Computed values

magnesium scandium sulfide (MgSc4S7) in Cm by r²SCAN+rVV10 → formation energy from the elements -2.07 eV atom⁻¹
barium copper oxide (BaCu2O2) in I4_1/amd by Boltzmann equation in r²SCAN → relative coherence contribution to the lattice thermal conductivity at 300 K (BTE, r2SCAN) 11.01 %, κph anisotropy (most conductive over least conductive direction) at T = 300 K in r2SCAN 1.38, smallest principal value of the lattice thermal conductivity tensor at 300 K calculated with the r²SCAN functional 2.27 W m⁻¹ K⁻¹, mean relative phonon linewidth at 300 K (r2SCAN) 4.1 %, directionally averaged lattice thermal conductivity κL at 300 K from the r2SCAN phonon BTE 2.85 W m⁻¹ K⁻¹
potassium manganese vanadium oxide (K2MnV4O12) in P2_1/c by r²SCAN+U → volume per atom 16.1 Å³ per atom [experimental value: volume 16.13 Å³/atom (293 K, diffraction)]
CaFeOSe in Pnma by DFT-HSE06 → calculated minimum direct energy gap 3.10 eV, calculated band gap including spin-orbit coupling 3.03 eV [experimental value: optical gap 1.83 eV (taking the gap as indirect, at room temperature, by optical absorption, on a single crystal); CaFeOSe (polar orthorhombic layered polymorph (Cmc21)): band gap 2.11 eV (powder, diffuse reflectance UV-visible spectroscopy)]
PdAg2 intermetallic in C2/m by Meep, on r²SCAN → wire grid polariser extinction ratio (ER) at 365 nm 19.7 dB, WGP transmittance T at λ = 365 nm 63 %
HgAuSeF in P2_1/m by an optimally tuned hybrid (PBE-based, with a spin-orbit correction) → calculated lowest direct band gap minus fundamental band gap from the optimally tuned hybrid 0.46 eV
cesium gold arsenide (Cs3Au3As2) in R-3m by a model fitted to full electron-phonon transport (PBEsol, on bands fitted to HSE06's, with spin-orbit coupling) → maximum p-type power factor (direction-averaged, from a model fitted to full matrix elements) 2.5 μW/(cm K²)
ceria (CeO2) by r²SCAN+U → calculated minimum direct energy gap 2.30 eV [experimental value: smallest direct gap 3.27 eV (cubic fluorite, powder, UV-vis absorption)]